DFT results

With DFT-r2SCAN, we obtain for BeCuAgSnTe$_4$ (I$\bar{4}$) a D(E) averaged from about 0.4 eV below to about 0.4 eV above E$_F$ of 0.185 states/eV per atom, a highest Γ-point phonon frequency of the simulation cell of 442.9 cm⁻¹ and an enthalpy of mixing ΔH$_{mix}$ from the I$\bar{4}$2m end members BeCu$_2$SnTe$_4$ and BeAg$_2$SnTe$_4$ of 3.269 meV per atom. With DFT-HSE06, we obtain for FeGe2 (Fmmm) a D(E) averaged from about 0.4 eV below to about 0.4 eV above E$_F$ of 0.198 states/eV per atom and a maximum site-projected spin moment of 2.696 μB. When FeGe2 (I4/mcm) is measured, the ordered moment is 1.2 μB (for Fe). Calculations on La$_3$ZnCdSn$_2$ (Imm2) with DFT-r2SCAN yield a D(E) averaged from about 0.4 eV below to about 0.4 eV above E$_F$ of 0.774 states/eV per atom and a highest Γ-point phonon frequency of the simulation cell of 210.2 cm⁻¹. With HISS, we obtain for NiRhCu$_8$ (P2/m) a D(E) averaged from about 0.4 eV below to about 0.4 eV above E$_F$ of 0.276 states/eV per atom. With r2SCAN+rVV10, we obtain for BaCaV2Ni2Sb4 (C222) a D(E) averaged from about 0.4 eV below to about 0.4 eV above E$_F$ of 0.539 states/eV per atom, a spin polarization ratio near the Fermi energy of 16.02 % and a maximum site-projected spin moment of 2.051 μB. With DFT-PBEsol, we obtain for Cu$_3$HgAl$_8$ (Pm$\bar{3}$m) (remark: doubtful) a D(E) averaged from about 0.4 eV below to about 0.4 eV above E$_F$ of 0.292 states/eV per atom and an enthalpy of mixing ΔH$_{mix}$ from the Fm$\bar{3}$m end members HgAl$_2$ and CuAl$_2$ of 3.15 meV per atom. With DFT-PBEsol, we obtain for W2V3MoCr2 (I4mm) a D(E) averaged from about 0.4 eV below to about 0.4 eV above E$_F$ of 0.675 states/eV per atom, a Voigt–Reuss–Hill shear modulus of 100.6 GPa, a Young's modulus (Voigt–Reuss–Hill average) of 267.2 GPa, a highest Γ-point phonon frequency of the simulation cell of 336.3 cm⁻¹, an enthalpy of mixing ΔH$_{mix}$ from the P4mm end members WMo$_2$Cr and WV$_2$Cr of -32.66 meV per atom and a Poisson's ratio (Hill) of 0.328. With DFT-r2SCAN, we obtain for Y$_3$Au$_2$In (P4/mmm) a D(E) averaged from about 0.4 eV below to about 0.4 eV above E$_F$ of 0.597 states/eV per atom and a highest Γ-point phonon frequency of the simulation cell of 174.7 cm⁻¹.